Computed values

1. LaNi2AsN in Cmcm: DFT (r2SCAN) shear modulus 78 GPa, Young's modulus 200 GPa
2. TaFeSi2 in Pbam: DFT (r2SCAN) shear modulus 134 GPa, Young's modulus 327 GPa
3. Y3SnSe2 in C2/m: DFT (r2SCAN) shear modulus 43 GPa, Young's modulus 108 GPa
4. dolomite-type SrSn(BO3)2 in R-3: DFT (r2SCAN) shear modulus 53 GPa, Young's modulus 138 GPa
5. TiTaRe2 in Fm-3m: DFT (r2SCAN) shear modulus 125 GPa, Young's modulus 325 GPa
6. YIn2 in I41/amd: DFT (r2SCAN) shear modulus 34 GPa, Young's modulus 86 GPa
7. LaCr8Ti7F48 in R-3: r2SCAN+U shear modulus 32 GPa, Young's modulus 71 GPa
8. NiCu2 in P-3m1: DFT (r2SCAN) shear modulus 73 GPa, Young's modulus 194 GPa
9. SrCrF4 in I4/mcm: r2SCAN+U shear modulus 30 GPa, Young's modulus 79 GPa
10. Ac4Ir2I in R-3m: r2SCAN+D4 shear modulus 17 GPa, Young's modulus 43 GPa
11. Zr3Mn4Si4 in Immm: DFT (r2SCAN) shear modulus 98 GPa, Young's modulus 234 GPa
12. V36CrRh17C18 in P-6m2: DFT-PBEsol shear modulus 111 GPa, Young's modulus 291 GPa
13. Zr2BS in R-3m: r2SCAN+rVV10 shear modulus 104 GPa, Young's modulus 254 GPa
14. HfVO4 in C2/m: r2SCAN+U shear modulus 53 GPa, Young's modulus 143 GPa
15. LiPd2Cu5 in Pbam: DFT (r2SCAN) shear modulus 51 GPa, Young's modulus 135 GPa
16. YSBr in Pmmn: r2SCAN+D4 shear modulus 16 GPa, Young's modulus 39 GPa
17. NaNb3O8 in Pmmn: DFT (r2SCAN) shear modulus 25 GPa, Young's modulus 67 GPa
18. BaIrZn3 in I4mm: DFT (r2SCAN) shear modulus 15 GPa, Young's modulus 42 GPa
19. Ni4Ta2O9 in Pbcn: DFT (r2SCAN) shear modulus 78 GPa, Young's modulus 206 GPa
20. ScGa2 in Imma: DFT (r2SCAN) shear modulus 56 GPa, Young's modulus 139 GPa
21. MgB2C2 in Cmce: DFT (r2SCAN) shear modulus 112 GPa, Young's modulus 274 GPa
22. RuPt15Si8 in F-43m: DFT-PBEsol shear modulus 72 GPa, Young's modulus 197 GPa
23. Sc2Si2O7 in P-1: DFT (r2SCAN) shear modulus 54 GPa, Young's modulus 136 GPa; vs measured: Sc2Si2O7 (beta (type C), C2/m): Young's modulus = 229 GPa (ceramic, 300 K, nanoindentation)
24. Ho3Cu7Si4 in C2/m: DFT (r2SCAN) shear modulus 70 GPa, Young's modulus 176 GPa
25. Ba2DyCu2CoO7 in Pmmm: DFT (r2SCAN) shear modulus 62 GPa, Young's modulus 158 GPa
26. Sc5HfN6 in C2/m: DFT (r2SCAN) shear modulus 177 GPa, Young's modulus 421 GPa
27. Nb36PtSi23 in Pmm2: DFT (r2SCAN) shear modulus 120 GPa, Young's modulus 300 GPa
28. Sr2Rh3Ga9 in C2/c: DFT (r2SCAN) shear modulus 53 GPa, Young's modulus 136 GPa
29. Mn6Co5Ga in Cmmm: DFT (r2SCAN) shear modulus 100 GPa, Young's modulus 246 GPa
30. Y4GeN3 in P63/mmc: DFT (r2SCAN) shear modulus 91 GPa, Young's modulus 222 GPa
31. Y4SbTe3 in Cmmm: DFT (r2SCAN) shear modulus 31 GPa, Young's modulus 80 GPa
32. ordered Hf0.5Zr0.5N in P4/mmm: DFT (r2SCAN) shear modulus 163 GPa, Young's modulus 409 GPa